Computed values

compound; space group; case; method; remark; result; measured
orthorhombic Al4TaTi; Amm2, no. 38; under biaxial strain of +1% in the (010) plane; PBE; -; calculated E_gap 0.00 eV; -
tetragonal S4TeZn5; I-4m2, no. 119; -; PET-OMat-S (machine-learned potential); without LO-TO splitting; top zone-centre optical mode 307 cm-1; -
orthorhombic CuRu3; Pmm2, no. 25; -; PBEsol; -; "density of states within about 0.2 eV of the Fermi energy 1.146 states/eV per atom; Fermi velocity averaged over the Fermi surface 2.964 10⁵ m/s; Voigt–Reuss–Hill shear modulus 119.4 GPa; Young's modulus (Voigt–Reuss–Hill average) 315.8 GPa; Poisson's ratio (Voigt–Reuss–Hill average) 0.322; speed of sound (longitudinal, polycrystalline) 6.226 km/s"; -
trigonal AsLi2MgO8PPb; P3, no. 143; -; MACE-MPA-0 (machine-learned potential); -; lowest zone-center optical phonon frequency (negative if imaginary) -55.07 cm-1; -
MoWN2; P4/mmm; -; PBEsol; -; "density of states within about 0.2 eV of the Fermi energy 0.747 states/eV per atom; Fermi velocity averaged over the Fermi surface 5.374 10⁵ m/s"; -
CdZnNb2S7; C2; -0.75% biaxial strain in the (001) plane; PBEsol; -; volume per atom 23.0 Å3/atom; -
monoclinic GeO8Si3; C2/m, no. 12; under biaxial strain of +1.5% in the (100) plane; PBEsol; -; "harmonic mean of the directional hole effective masses 1.264 m0; ΔE vs. the undeformed cell 5.861 meV per atom; half-trace of the in-plane stress tensor (compression negative) 7.907 GPa"; -
cubic GdRu2; Fd-3m, no. 227; under biaxial strain of -1.2% in the (001) plane; LDA; -; "density of states within about 0.2 eV of the Fermi energy 1.041 states/eV per atom; spin polarization P close to the Fermi level 17.33 %; highest spin moment of any atom 6.785 Bohr magnetons; ΔE vs. the undeformed cell 1.501 meV per atom; half-trace of the in-plane stress tensor (compression negative) -1.153 GPa"; -
InGaSSe; -; sheet; HSE06@PBE; -; calculated E_gap 2.17 eV; -
tetragonal BrClFe; P4/nmm, no. 129; -; SCAN; -; magnetization M 1.33 μ_B/atom; -
rhombohedral zirconium nitride chloride; R-3m, no. 166; under biaxial strain of -4.5% in the (0001) plane; rev-vdW-DF2; -; volume per atom 16.4 Å3/atom; unstrained ZrNCl (R-3m): volume 17.29 Å³/atom (diffraction)
tetragonal Al2IrRh; P4/mmm, no. 123; -; r2SCAN; -; volume per atom 13.4 Å3/atom; -
cubic cobalt; Fm-3m, no. 225; -; LDA; -; magnetization M 1.49 μ_B/atom; saturation moment per atom 1.7 μB (fcc, approximate value)
InB5P6; Amm2; -; r2SCAN; -; density of states within about 0.4 eV of the Fermi energy 0.090 states/eV per atom; -
tetragonal C2GePb; P-4m2, no. 115; +2% [110] uniaxial strain, lateral dimensions fixed; PET-OMat-S (machine-learned potential); -; lowest zone-center optical phonon frequency (negative if imaginary) 131.2 cm-1; -
hexagonal RuSiZr; P-62m, no. 189; under biaxial strain of -3% in the (0001) plane, other dimensions fixed; PBE; -; "avg. NN distance rNN 2.540 Å; d_min(Ru–first shell) 2.444 Å; maximum first-shell bond length around ruthenium 3.009 Å"; -
W3MoS4Te4; Pm; +2% uniaxial strain along [010]; LDA; -; volume per atom 21.4 Å3/atom; -
monoclinic MgO4Zn3; Cm, no. 8; under biaxial strain of +4.5% in the (001) plane; CHGNet 0.3.0+D3(BJ) (machine-learned potential); -; "ΔE vs. the undeformed cell 19.82 meV per atom; half-trace of the in-plane stress tensor (compression negative) 5.734 GPa"; -
Li2Au2Sn2Sb3As; Fmm2; -; SevenNet-l3i5 (machine-learned potential); without LO-TO splitting; top zone-centre optical mode 241 cm-1; -
trigonal HfS6SnZr; P3m1, no. 156; -; PBE+D3(BJ); -; "mass density 4.885 g/cm3; avg. NN distance rNN 2.557 Å; cell parameter a 3.632 Å; unit-cell parameter c 17.28 Å; avg. NN distance at the S site (3 neighbors) 2.557 Å"; -
YScGa2O6; P21/c; -2% biaxial strain in the (001) plane; PBEsol; -; electron effective mass 0.39 m0; -
monoclinic O8Ti3Zr; P2, no. 3; -; GFN1-xTB (tight binding); -; calculated E_gap 1.89 eV; -
tetragonal Gd2O2Y; I4/mmm, no. 139; -; PBEsol; -; volume per atom 24.6 Å3/atom; -
trigonal Al2PSb; P3m1, no. 156; constrained to the Ga2PSb lattice; PBEsol; -; "avg. NN distance rNN 2.439 Å; avg. NN distance at the Al site (4 neighbors) 2.509 Å"; -
hexagonal Br2N2NiV; P-6m2, no. 187; constrained to the FeVN2Br2 lattice; rev-vdW-DF2; -; magnetization M 0.39 μ_B/atom; -
cubic barium aluminum tantalate; Fm-3m, no. 225; C2/m symmetry prior to optimization; r²SCAN+D3(BJ); -; "energy relative to the Fm-3m phase 0.01 meV per atom; Poisson's ratio (Voigt–Reuss–Hill average) 0.250; speed of sound (longitudinal, polycrystalline) 6.549 km/s; transverse sound velocity vt of the polycrystalline aggregate 3.782 km/s; Debye temperature ΘD from the average sound velocity 537.7 K"; -
cubic AgCs2I6Y; Fm-3m, no. 225; -; HSE03; -; calculated E_gap 3.48 eV; -
orthorhombic GeO6Si2; C222, no. 21; under biaxial strain of +3.6% in the (100) plane; PBEsol; -; "cell parameter a 4.962 Å; cell parameter along the b axis 9.375 Å; unit-cell parameter c 5.873 Å; mass density 2.733 g/cm3; avg. NN distance rNN 1.642 Å; d_min(Ge–first shell) 1.747 Å"; -
Nb5MoC3N3; P3m1; +0.75% biaxial strain in the (0001) plane; PBE; -; volume per atom 11.0 Å3/atom; -
monoclinic Hf2O8TiW; Pm, no. 6; under biaxial strain of -2.4% in the (001) plane; PBEsol; -; "density of states within about 0.4 eV of the Fermi energy 0.355 states/eV per atom; highest spin moment of any atom 0.004 Bohr magnetons; ΔE vs. the undeformed cell 11.42 meV per atom; half-trace of the in-plane stress tensor (compression negative) -6.456 GPa"; -
tetragonal manganese fluorosilicate; P4/mmm, no. 123; -; rev-vdW-DF2; -; ΔEf -2.64 eV/atom; -
ScPb2NbO6; Pmm2; -; TPSS; -; lowest zone-center optical phonon frequency (negative if imaginary) -107.9 cm-1; -